DFT results

Task: estimate the PBEsol result for LaF3 (Pmmn).
Answer: volume per atom 13 A^3/atom
In the lab, LaF3 (P-3c1) shows a volume of 13.69 Å³/atom (diffraction).